DFT results

## rock salt ZrN (Fm-3m, No. 225), H_i^{0} center, 32-site supercell
PBE results
DOS within ~0.4 eV of E_F: 0.314 states/eV per atom

## brunogeierite (Fe2GeO4)
r2SCAN results
DOS within ~0.4 eV of E_F: 0.381 states/eV per atom
spin polarization near the Fermi level: -98.49 %
highest spin magnetic moment among all atomic sites: 3.632 Bohr magnetons
observed: ordered moment 3 μB (for Fe, give or take 0.1, in a non-coplanar order with six propagation vectors, by neutron diffraction, on a single crystal)

## WGeSi (Cm, No. 8)
WC results
DOS within ~0.4 eV of E_F: 0.194 states/eV per atom

## VReS4 (P-6m2)
r2SCAN results
DOS within ~0.4 eV of E_F: 0.704 states/eV per atom

## Al (Fm-3m)
LDA results
DOS within ~0.4 eV of E_F: 0.404 states/eV per atom
G_H: 29.36 GPa
E_Hill: 78.76 GPa
stiffness matrix element C11: 114.3 GPa
stiffness matrix element C12: 67.08 GPa
stiffness matrix element C44: 33.94 GPa
observed: shear modulus 26.1 GPa (fcc, polycrystal), Young's modulus 70 GPa (bulk), C11 108 GPa (fcc), C12 62.2 GPa (single crystal, 293 K, isothermal), C44 28.3 GPa (at room temperature, on a single crystal)

## Si2GeSn (P3m1, No. 156), S_Ge center, substituted fraction x = 1/9
PBE results
DOS within ~0.4 eV of E_F: 0.151 states/eV per atom

## Hf3TaC4 (P-43m, No. 215)
PBEsol results
DOS within ~0.4 eV of E_F: 0.308 states/eV per atom
G_H: 53.04 GPa
E_Hill: 145.2 GPa
highest zone-center phonon frequency of the computed cell: 761.6 cm⁻¹
formation energy referenced to the F-43m phases of HfC and TaC: -30.37 meV/atom

## TiNb (Cmmm, No. 65), Vac_Nb^{0} center, 32-site supercell
PBE results
DOS within ~0.4 eV of E_F: 1.644 states/eV per atom

## TaWMoN3 (P3m1, No. 156)
PBEsol results
DOS within ~0.4 eV of E_F: 0.466 states/eV per atom

## fluorite-type NbH2, C_H center, substituted fraction x = 1/16
r2SCAN results
DOS within ~0.4 eV of E_F: 0.400 states/eV per atom

## PdPtGe2 (Pmn21, No. 31)
r2SCAN+rVV10 results
DOS within ~0.4 eV of E_F: 0.254 states/eV per atom

## Al3Sn (I4/mmm, No. 139)
LAK results
DOS within ~0.4 eV of E_F: 0.441 states/eV per atom

## EuCuAs (P63/mmc, No. 194), Vac_As^{0} center, 24-site supercell
r2SCAN results
remark: doubtful
DOS within ~0.4 eV of E_F: 1.056 states/eV per atom
spin polarization near the Fermi level: 84.42 %

## α-SnO (P4/nmm), In substituting for Sn, 1 in 16
r2SCAN+D3(BJ) results
DOS within ~0.4 eV of E_F: 0.084 states/eV per atom

## RhPt (R-3m, No. 166), Rh_Pt^{0} center, 32-site supercell
LDA (VWN) results
DOS within ~0.4 eV of E_F: 1.539 states/eV per atom

## L21 Co2FeAl, Mn_Fe center, substituted fraction x = 1/8
PBEsol results
DOS within ~0.4 eV of E_F: 0.443 states/eV per atom
total spin magnetic moment of the cell: 38.79 Bohr magnetons
highest spin magnetic moment among all atomic sites: 2.861 Bohr magnetons